Simulation summary

## potassium cyanamide (C2/m, No. 12)
HSE06 results
calculated E_gap: 4.5 eV

## gallium arsenide (P4/nmm, No. 129)
r2SCAN+rVV10 results
remark: doubtful: it relaxed to a cell whose proportions differ from the given one's by over 8%
calculated E_gap: 0.0 eV
experiment: GaAs (phase not stated): band gap = 1.42 eV (298 K, direct, intrinsic)

## hexagonal zinc telluride (P6_3mc, No. 186), under +3.38% shear between [0001] and [1-100]
HSE06 results
calculated E_gap: 2.2 eV
experiment: ZnTe (P63mc): band gap = 2.3 eV (nanostructure, micro-photoluminescence of single nanowires at room temperature)

## Pb5S2Se3 (I4/mmm, No. 139)
CAM-B3LYP+SOC results
calculated E_gap: 2.4 eV

## SnSi4O9 (C2, No. 5)
HSE06 results
calculated E_gap: 4.5 eV

## L12 PdCu3
LDA results
calculated E_gap: 0.0 eV
experiment: PdCu3 (Fm-3m): band gap = 0 eV (a metal, no gap)

## LaAg (Pm-3m), on the lattice of LaIn
HSE06 results
calculated E_gap: 0.0 eV
experiment: unstrained LaAg (Pm-3m): band gap = 0 eV (a metal, no gap)

## chalcopyrite magnesium silicon arsenide
SCAN+rVV10 results
calculated E_gap: 1.5 eV
experiment: band gap = 1.83 eV